Experiment gives BN (F-43m) a volume of 5.91 Å³/atom (diffraction).
Task: estimate the rSCAN result for c-boron nitride.
Answer: cell volume per atom 6 Å³/atom

Task: estimate the LDA result for O3-sodium chromite in R-3m, #166 (remark: not the ground state).
Answer: largest local magnetic moment (spin contribution) 3.040 μ_B